## UFe₂Si₂ (I4/mmm)
PBEsol results
bulk modulus: 196 GPa

## Y₆Ga₃O₂ (I4/mmm)
PBEsol results
bulk modulus: 79 GPa

## CO₂ (P4₂/mnm), at 4 GPa
BEEF-vdW results
bulk modulus: 27 GPa
measured: CO2 (Pa-3) at ambient pressure: bulk modulus = 8 GPa (from measured speeds of sound)

## FeCoNi₂ (I4/mmm)
EAM (force field) results
bulk modulus: 161 GPa

## C₉H₈BrNTe (P-1)
rVV10 results
bulk modulus: 12 GPa

## WCu3 (Immm)
EAM (force field) results
bulk modulus: 150 GPa

## Sc₃Au₄ (I4/mmm)
MACE-MPA-0 (machine-learned potential) results
bulk modulus: 94 GPa

## Au₅GaP (P4/mmm)
r2SCAN results
bulk modulus: 120 GPa

## Ga₂AlN₂P (Imm2)
LDA results
bulk modulus: 156 GPa

## Y₃SnN (Pm-3m)
r2SCAN results
bulk modulus: 96 GPa

## Cd₃PbTe₄ (Pm-3m)
LDA results
bulk modulus: 58 GPa

## Hf5Mo4Fe (P4/mmm)
SevenNet-l3i5 (machine-learned potential) results
bulk modulus: 174 GPa